## Ga3BNAs3 (space group Cm)
PET-OMat-S (machine-learned potential) results
lowest ω_opt(Γ) (< 0 if imaginary): 55.35 cm-1

## Bi2In3AgAu4 (space group P3m1), substitutional Mn impurity at the Bi site (11-fold site), 1 out of 6
PET-OMat-S (machine-learned potential) results
ΔE_sub: 0.17 eV

## AlCo2Si2 (space group P-3m1), substitutional Na impurity at the Si site, with 25% sodium
HSE06 results
density of states within about 0.4 eV of the Fermi energy: 0.273 states/eV per atom

## MgCdZn2Te4 (space group R3m), (11-20) surface, 4.4 Å film
r2SCAN results
electron affinity (EA): 2.94 eV

## tetragonal lanthanum orthovanadate (space group I41/amd), substitutional Nb impurity at the La site, 1 out of 6
PBEsol results
ΔE_sub: 5.65 eV

## CaNi2O5 (space group Pmmn), (100) surface, 7.2 Å film
r²SCAN+rVV10 results
ionization potential: 5.20 eV

## RuCu3Ag4Co4 (space group Cm)
r2SCAN results
remark: doubtful: the cell and its end members may not have kept one structure
mixing energy relative to CoAgCu and CoAgRu in the P2/m structure: 5.318 meV/atom

## L12 Cu3Pt, substitutional Rh impurity at the Pt site, 1 out of 8
vdW-DF2 results
density of states within about 0.4 eV of the Fermi energy: 0.533 states/eV per atom

## tetrataenite (FeNi)
MEAM (force field) results
average volume per atom: 11.5 A^3/atom
experiment: volume = 11.49 Å³/atom (diffraction)

## Pb8S5Se3 (space group Pmm2)
GW (G0W0@r²SCAN) results
calculated largest energy gap near the Fermi level: 0.706 eV
calculated HOMO-LUMO gap: 0.706 eV

## α-bismuth iron oxide
mBJ results
calculated largest energy gap near the Fermi level: 2.403 eV
calculated HOMO-LUMO gap: 2.403 eV

## B20 manganese silicide
PBEsol results
magnetization M: 0.46 Bohr magnetons per atom
experiment: saturation moment per atom = 0.2 μB (magnetization measurement)

## Zn2Cd3MgS6, thin film exposing the (10-10) face, ~12 Å thick ({11-20} of the parent hexagonal lattice), outermost S replaced by Se
r2SCAN results
electron affinity (EA): 3.76 eV

## In2Au5 (space group C2/c)
r2SCAN results
calculated bandgap: 0.00 eV

## Ag4Au4Pt(001) (space group I4/mmm), slab thickness = 4.1 Å
r2SCAN results
specific surface energy: 1.13 J m-2

## ZnLiNaTe2(11-20) (space group P3m1), slab thickness = 6.6 Å
HSE06 results
mean nearest-neighbor separation: 2.723 Å
slab thickness d between the centres of the outermost atoms: 4.887 Å
minimum interatomic distance: 2.547 Å